With PBE, we obtain for tetragonal Pb₂NbTiO₆ [P4/mmm] a near-Fermi-level density of states (DOS, window half-width ≈ 0.2 eV) of 0.255 states/eV per atom, a maximum spin magnetic moment on a single atom of 0.057 Bohr magnetons and a spin polarization near the Fermi level of 2.81 %.

Calculations on hexagonal LaRu₃Si₂ [P6/mmm] (biaxial ε∥ = +1%, (101̄0) plane) with PBEsol yield a near-Fermi-level density of states (DOS, window half-width ≈ 0.2 eV) of 0.953 states/eV per atom, an E_strained − E_unstrained of 3.228 meV per atom and a mean in-plane stress σ∥ (positive = tensile) of 3.005 GPa.

Calculations on rhombohedral TaAsBr [R3m] (at 1 gigapascals) with optB88-vdW (remark: doubtful: the average over energy may be far from the value at the Fermi level itself, and can even change the other way) yield a near-Fermi-level density of states (DOS, window half-width ≈ 0.2 eV) of 0.561 states/eV per atom.

With WC, we obtain for ferrite (Fe) a near-Fermi-level density of states (DOS, window half-width ≈ 0.2 eV) of 0.978 states/eV per atom, a ⟨vF⟩ of 3.993 10⁵ m/s, a spin polarization near the Fermi level of 46.06 % and a maximum spin magnetic moment on a single atom of 2.179 Bohr magnetons. Experiment gives it an ordered moment of 2.2 μB (for Fe, neutron scattering).

Calculations on Ti4InAlN2 [P-6m2] (+2.4% biaxial strain in the (11-20) plane, other dimensions held) with PBEsol yield a near-Fermi-level density of states (DOS, window half-width ≈ 0.2 eV) of 0.520 states/eV per atom, an E_strained − E_unstrained of 17.34 meV per atom and a mean in-plane stress σ∥ (positive = tensile) of 8.249 GPa.

With r2SCAN, we obtain for TiNiGeSi [Pm] a near-Fermi-level density of states (DOS, window half-width ≈ 0.2 eV) of 0.553 states/eV per atom.

Calculations on Cr2PBr2I [Pmm2] (no spin) with r2SCAN+rVV10 yield a near-Fermi-level density of states (DOS, window half-width ≈ 0.2 eV) of 1.020 states/eV per atom and a ΔE vs. ferromagnetic start of 1705 meV per Cr atom.

With PBE, we obtain for orthorhombic VNb₂N₃ [Immm] a near-Fermi-level density of states (DOS, window half-width ≈ 0.2 eV) of 0.590 states/eV per atom, a spin polarization near the Fermi level of 27.01 % and a maximum spin magnetic moment on a single atom of 1.224 Bohr magnetons.

With r2SCAN, we obtain for trigonal Nb₄BPTe₂ [P3̄m1] a near-Fermi-level density of states (DOS, window half-width ≈ 0.2 eV) of 0.551 states/eV per atom.

With r2SCAN, we obtain for orthorhombic VW₂ [Fmmm] (biaxial ε∥ = -0.8%, (001) plane) a near-Fermi-level density of states (DOS, window half-width ≈ 0.2 eV) of 0.534 states/eV per atom and a ⟨vF⟩ of 6.404 10⁵ m/s.

Calculations on orthorhombic FeNiB [Ima2] with PBEsol yield a near-Fermi-level density of states (DOS, window half-width ≈ 0.2 eV) of 0.790 states/eV per atom, a spin polarization near the Fermi level of -34.38 % and a maximum spin magnetic moment on a single atom of 1.827 Bohr magnetons.

Calculations on VO2Br [P4/mmm] (on the lattice of TaO2Br) with PBE yield a near-Fermi-level density of states (DOS, window half-width ≈ 0.2 eV) of 0.336 states/eV per atom, a ⟨vF⟩ of 2.555 10⁵ m/s and a maximum spin magnetic moment on a single atom of 0.084 Bohr magnetons.